Within r²SCAN+D3(BJ), tetragonal Mo1 O2 (I4$_1$/amd) is found to have a density of 5.500 g/cm³, a mean distance to the nearest neighbour of 2.006 Å, a lattice constant a of 3.902 Å, a lattice constant c of 10.15 Å and a shortest distance from Mo to another atom of 2.006 Å. Experiment gives Mo1 O2 (rutile-type) a density of 6.47 g/cm³.
Within LDA, rhombohedral ordered Mg$_{0.5}$Zn$_{0.5}$Se (R3m) is found to have a volume of 23.6 Å³/atom.
Yb2SnTiO6 (P4/mmm) was studied in PBEsol, where its volume equals 11.8 Å³/atom.
trigonal Ga6 In2 S3 Se5 (P3m1) (at 1 GPa) was studied in PET-OMat-S+D3(BJ) (machine-learned potential), where its volume equals 23.8 Å³/atom.
zinc-blende CdSe (F-43m) was studied in r²SCAN+D4, where its calculated smallest direct gap equals 1.065 eV. In the lab, CdSe (F-43m) shows a band gap of 1.7 eV (zincblende, 300 K).
Within PBEsol, orthorhombic Ir1 Mo1 O5 (Amm2) (+2.4% biaxial strain in the (001) plane, other dimensions held) is found to have a density of states within about 0.2 eV of the Fermi level of 0.314 states/eV per atom, an energy relative to the unstrained cell of 25.16 meV/atom and a mean in-plane stress, positive in tension of 12.59 GPa.
Within LDA, trigonal Pt3 Se4 Te2 (P3m1) is found to have a volume of 20.6 Å³/atom.
Within PBE+U, tetragonal Hf1 O8 Ti1 Zr2 (P$\bar{4}$2m) is found to have a volume of 11.1 Å³/atom.
rhombohedral BaTiO3 (R3m) (+1% biaxial strain in the (0001) plane) was studied in PBEsol, where its lattice constant a equals 5.706 Å, its lattice constant c equals 6.924 Å, its density equals 5.951 g/cm³, its mean distance to the nearest neighbour equals 2.055 Å, its shortest distance from Ba to its first shell of neighbours equals 2.767 Å and its longest distance from Ba to its first shell of neighbours equals 2.907 Å. Experiment gives unstrained BaTiO3 (P4mm) a density of 5.9 g/cm³ (single crystal, given as specific gravity). Experiment gives unstrained BaTiO3 (R3m) a = 5.657, c = 6.957 Å (diffraction).
monoclinic In1 N7 Sc4 Y2 (Cm) (-1.5% uniaxial strain along [100]) was studied in LDA, where its lattice constant a equals 13.93 Å, its lattice constant b equals 3.255 Å, its lattice constant c equals 7.936 Å, its density equals 5.679 g/cm³, its mean distance to the nearest neighbour equals 2.217 Å and its shortest distance from Sc to its first shell of neighbours equals 2.173 Å.
Within PBEsol, orthorhombic Mo1 Ru2 Si2 Ti1 (Pmc2$_1$) (on the lattice of TiMoCo2Si2) is found to have a mean distance to the nearest neighbour of 2.346 Å and a mean distance from the Ru site to its 4 nearest neighbours of 2.285 Å.
orthorhombic Al3 Pt5 (Pbam) was studied in PBEsol, where its density of states within about 0.4 eV of the Fermi level equals 0.275 states/eV per atom.
Pb3Sn2TiO9 (Pm) (+0.8% biaxial strain in the (001) plane) was studied in PBEsol, where its mean electron effective mass equals 0.46 m_e.
Within PBEsol, hexagonal Hf1 Re2 (P6$_3$/mmc) (+1.5% biaxial strain in the (0001) plane, other dimensions held) (remark: without LO-TO splitting) is found to have a highest zone-center phonon frequency of 235 cm-1.
Within PBE0@PBE, NaNF6 (Fm-3m) is found to have a calculated band gap of 5.16 eV.
WMoSe2Te2 (P21/m) (+0.8% biaxial strain in the (001) plane) was studied in PBE, where its calculated band gap equals 0.00 eV.
hexagonal Bi1 Cs3 (P6$_3$/mmc) was studied in revTPSS (remark: doubtful: the average over energy may be far from the value at the Fermi level itself, and can even change the other way), where its density of states within about 0.2 eV of the Fermi level equals 0.267 states/eV per atom.
Within PBE0@PBE, hexagonal H1 Se1 Y1 (P$\bar{6}$m2) (+0.5% biaxial strain in the (0001) plane) is found to have a calculated band gap of 2.89 eV.
monoclinic Fe2 O6 Si1 Sr1 (C2) was studied in r2SCAN, where its net magnetic moment equals 0.00 μB/atom.
Within PBE, orthorhombic Ge1 S1 Se1 (I2$_1$2$_1$2$_1$) is found to have a formation energy of -0.28 eV/atom.
4H-SiC (P63mc) (+2.4% biaxial strain in the (0001) plane) was studied in PBE, where its lowest optical phonon at the zone centre (negative if imaginary) equals 190.4 cm⁻¹ and its mean electronic relative permittivity equals 7.229. In experiments on unstrained SiC (4-layer polytype, P63mc), the electronic permittivity is 6.78 (along c, fit to measured refractive indices).
cubic Al1 Mo4 Se8 (F$\bar{4}$3m) (started as Imm2) was studied in PBEsol (remark: doubtful: the cell's symmetry or starting geometry may have kept it from a lower structure), where its net magnetic moment equals 0.07 μB/atom.
Within PBEsol, orthorhombic Co1 Fe1 Ni1 Pt1 (Pmmm) is found to have a lattice constant a of 3.590 Å, a lattice constant b of 3.616 Å, a lattice constant c of 3.695 Å, a density of 12.76 g/cm³ and a mean distance to the nearest neighbour of 2.548 Å.
Within MACE-MPA-0 (machine-learned potential), NaSc2AuO4 (C2/m) (-2.4% uniaxial strain along [100]) is found to have a volume of 14.2 Å³/atom.
Within PBEsol, monoclinic La1 Lu1 O7 Si2 (C2) is found to have a mean electron effective mass of 0.51 m_e.
Within SevenNet-l3i5 (machine-learned potential), BaSr2O3 (P-3m1) (-3% uniaxial strain along [0001]) is found to have a volume of 18.8 Å³/atom.
Within r2SCAN, orthorhombic O8 Si3 Ti1 (Pmm2) (remark: doubtful: it includes the strain energy of another functional's geometry) is found to have a formation energy of -2.90 eV/atom.
Within PBEsol, TiO2 (Fd-3m) is found to have a formation energy of -3.04 eV/atom. Experimentally, TiO2 (rutile, P42/mnm) has a formation enthalpy of -912.7 kJ/mol (298 K).
monoclinic Ga1 Hg1 Sb2 Zn1 (P2/m) (at 2 GPa) was studied in PBE, where its volume equals 25.4 Å³/atom.
Within PBEsol, triclinic Pd3 Pt1 S4 Se4 (P$\bar{1}$) (-1.5% biaxial strain in the (001) plane) is found to have a volume of 20.6 Å³/atom.
tetragonal Ag2 Se1 (I4/mmm) was studied in PET-OMat-S (machine-learned potential) (remark: without LO-TO splitting), where its highest zone-center phonon frequency equals 73 cm-1.
trigonal ordered Sn$_{0.25}$Si$_{0.75}$ (P3m1) (+3.6% uniaxial strain along [1-100]) was studied in r2SCAN, where its mean transverse strain equals -0.659 %.